Calculated properties

| Compound | Space group | Case | Theory | Result | experiment |
|---|---|---|---|---|---|
| Ti2RuSi2 | Immm, orthorhombic | +1.6% biaxial strain in the (001) plane, other dimensions held | HSE06 hybrid DFT | density of states within about 0.2 eV of the Fermi energy 0.528 states/eV per atom; energy relative to the unstrained structure 12.46 meV atom⁻¹; mean in-plane stress σ_∥ (positive = tensile) 8.023 GPa | - |
| spinel CdAl2O4 | Fd-3m | - | rev-vdW-DF2 | calculated minimum direct band gap 2.689 eV | - |
| wurtzite GaN | P63mc | +2% biaxial strain in the (11-20) plane | GFN1-xTB (tight binding) | volume per atom 13.3 Å3/atom | unstrained GaN (P63mc): volume = 11.52 Å³/atom (diffraction) |
| Pb3O4 | Pbam, orthorhombic | +3% uniaxial strain along [010] | r2SCAN meta-GGA | a-axis length 6.917 Å; lattice parameter b 10.25 Å; unit cell dimension c 3.428 Å; crystal density 9.370 g/cm^3; average distance from each atom to its closest neighbor 2.235 Å; shortest O nearest-neighbour distance 2.181 Å | unstrained Pb3O4 (P42/mbc): density = 9.1 g/cm³ (298 K) |